First-principles data

Task: estimate the SevenNet-0 (machine-learned potential) result for MgY$_2$SnO$_6$ (space group R$\bar{3}$).
Answer: stiffness matrix element C44 53.46 GPa, ν (Hill average) 0.260, polycrystalline longitudinal sound velocity 5.747 km s⁻¹, aggregate shear-wave velocity V$_S$ 3.273 km s⁻¹ and θ$_D$ from the mean sound velocity 461.8 K

Q: What does PBE0 give for Cu$_2$NiSiO$_4$ (space group P2/m)?
A: The computed VBM–CBM gap is 3.76 eV.

Task: estimate the DFT-PBEsol result for BaNiSn$_2$ (space group R$\bar{3}$m) (remark: without LO-TO splitting).
Answer: maximum zone-center phonon frequency (no LO-TO splitting) 185 cm^-1

Task: estimate the PET-OMat-S (machine-learned potential) result for Ti$_4$CuGaN$_2$ (space group P$\bar{6}$m2).
Answer: lowest optical phonon frequency at Γ (imaginary shown as negative) 81.88 cm^-1

Q: What does DFT-HSE06 give for In$_3$AlSb$_2$As$_2$ (space group Pmm2)?
A: The density ρ is 5.269 g/cm^3, the ⟨d$_{NN}$⟩ is 2.625 Å, the lattice constant a is 4.410 Å, the unit-cell parameter b is 8.783 Å, the unit-cell parameter c is 6.223 Å and the average distance between As and its 4 nearest neighbours is 2.636 Å.

Q: What does DFT-HSE06 give for MgHg$_2$Cd$_2$S$_5$ (space group Imm2) (using the MgHg$_2$Zn$_2$S$_5$ cell parameters)?
A: The ⟨d$_{NN}$⟩ is 2.444 Å and the average of the 4 shortest interatomic distances from the Cd site is 2.469 Å.

Q: What does OFR2 give for BaAgGa$_3$ (space group I4mm)?
A: The average volume per atom is 22.3 Å3/atom.

Task: estimate the DFT-r2SCAN result for ThSi2-type YSi2 (space group I41/amd) (+1.5% biaxial strain in the (110) plane).
Answer: average volume per atom 19.6 Å3/atom
Experiment gives unstrained YSi2 (P6/mmm) a volume of 17.53 Å³/atom (diffraction).

Q: What does DFT-r2SCAN give for TiPtNi$_2$ (space group P4/mmm)?
A: The lattice constant a is 3.707 Å, the unit-cell parameter c is 3.692 Å, the density ρ is 11.79 g/cm^3 and the ⟨d$_{NN}$⟩ is 2.616 Å.

Task: estimate the revTPSS result for NbFeP (space group F$\bar{4}$3m).
Answer: E$_f$ -0.67 eV atom⁻¹

Task: estimate the DFT-PBEsol result for Ta$_2$W$_3$CN$_4$ (space group P$\bar{6}$m2) (using the Ta$_2$Nb$_3$CN$_4$ cell parameters).
Answer: room-temperature resistivity 139.4 μΩ cm

Q: What does r²SCAN+D3(BJ) give for Sb$_2$Se$_2$Te (space group R3m) (uniaxial [1$\bar{1}$00] strain of +2.4%) (remark: without LO-TO splitting)?
A: The maximum zone-center phonon frequency (no LO-TO splitting) is 192 cm^-1.

Task: estimate the DFT-HSE06 result for Pt2Al3 (space group P-3m1).
Answer: E$_f$ -1.17 eV atom⁻¹
Experiment gives it a formation enthalpy of -475 kJ/mol, or -0.9846 eV/atom (quoted from the de Boer and Pretorius compilations).

Task: estimate the PET-OMat-S (machine-learned potential) result for Y$_4$NiCu$_3$ (space group P4/mmm).
Answer: lowest optical phonon frequency at Γ (imaginary shown as negative) 48.78 cm^-1

Q: What does DFT-r2SCAN give for SrLaCo (space group Cmcm)?
A: The N(E) within ~0.2 eV of E$_F$ is 1.123 states/eV per atom.

Task: estimate the DFT-r2SCAN result for ZrCuSn (space group P6$_3$mc) (+1.5% equibiaxial strain in (0001), other strain components zero).
Answer: N(E) within ~0.2 eV of E$_F$ 0.331 states/eV per atom, ΔE vs. the undeformed cell 7.312 meV/atom and direction-averaged in-plane stress σ$_{ip}$ (positive for tension) 4.046 GPa